Calculated properties

| Formula | Symmetry | Case | observed | Method | Remark | Cell volume per atom [Å³ per atom] |
|---|---|---|---|---|---|---|
| InPbCsCl6 | P312, #149 | -0.8% axial strain in the [11-20] direction | - | MS1 | - | 38.0 |
| Ga4HgAs4Se | R3m, #160 | - | - | SCAN+rVV10 | - | 23.6 |
| MgK2Te2 | Ibam, #72 | - | - | r²SCAN+SOC | - | 37.9 |
| ordered Cd0.5Zn0.5S | P6_3mc, #186 | - | - | r2SCAN | - | 22.4 |
| Ga3InNP2As | Pmm2, #25 | ε_biax = -1.5% in the (001) plane | - | MACE-MPA-0 (machine-learned potential) | - | 19.8 |
| anatase TiO2 | I41/amd | +0.8% biaxial strain in the (001) plane | unstrained TiO2 (I41/amd): volume = 11.36 Å³/atom (diffraction) | PET-OMat-S (machine-learned potential) | - | 11.8 |
| Sn3Pb2Si3 | Amm2 | at 1 GPa | - | HSE06 | - | 29.6 |
| cubic NbBaO3 | - | - | volume = 13.18 Å³/atom (diffraction) | r²SCAN-L | - | 13.8 |
| AgLaSi | I4_1md, #109 | ε_biax = +2.4% in the (001) plane | - | PBEsol | - | 23.5 |
| GaSc3N | Pm-3m, #221 | - | - | PBEsol | - | 16.3 |
| Li8Po3Te | Pm-3m, #221 | - | - | PBEsol | - | 23.9 |
| CaK2GeO4 | I-4, #82 | - | - | r2SCAN | - | 17.4 |
| InBa2O3F | P4/nmm, #129 | - | - | vdW-DF3-opt1 | - | 17.2 |
| MnVCo6Si4 | C2/m | - | - | r2SCAN | - | 10.9 |
| SnHf3O8 | I-42m, #121 | ε_biax = +3.6% in the (001) plane | - | mBEEF | - | 11.7 |
| InTlK2Cl8 | I-4, #82 | - | - | PET-MAD-S 1.6 (machine-learned potential) | - | 30.5 |
| LuNaSe2 | R-3m, #166 | - | - | HSE06 | - | 24.8 |
| Y2MoO2 | I4/mmm | - | - | HSE06 | not the ground state | 18.8 |
| full-Heusler SnFe2Ti | - | - | volume = 13.96 Å³/atom (diffraction) | PET-OMat-S (machine-learned potential) | - | 13.8 |
| AuRhMg4 | P4/mmm, #123 | - | - | PET-OMAD-S (machine-learned potential) | - | 17.5 |
| AlZrGe | P-62m, #189 | - | - | PET-OMat-S (machine-learned potential) | - | 17.9 |
| BaCdOSe | P63mc | - | - | LDA | - | 23.7 |
| PtPd3Zn2Si4 | C2, #5 | - | - | r²SCAN+SOC | - | 16.0 |
| ordered SnS0.4Se0.6 | R-3m, #166 | - | - | LDA | - | 24.6 |
| ordered Sr0.75Ca0.25O | Pm-3m, #221 | -1% axial strain in the [001] direction | - | PBEsol | - | 16.1 |
| NbS | P-6m2, #187 | ε_biax = -1% in the (10-10) plane | unstrained NbS (P-6m2): volume = 15.55 Å³/atom (diffraction) | HSE06 | - | 15.1 |
| ZrYP2 | R-3m, #166 | - | - | r²SCAN+SOC | - | 20.4 |
| ordered MgS0.5Se0.5 | P-4m2, #115 | - | - | SevenNet-0 (machine-learned potential) | - | 25.0 |
| YScAg2Ge2 | P3m1 | - | - | BEEF-vdW | - | 20.5 |
| InPtRhZr | I-4m2, #119 | - | - | PET-OMat-S (machine-learned potential) | - | 17.6 |
| CuCo2Nb | Fm-3m, #225 | ε_biax = -1.5% in the (001) plane | - | mBEEF | - | 12.0 |
| HfTaB4 | P6/mmm | - | - | r2SCAN | - | 9.5 |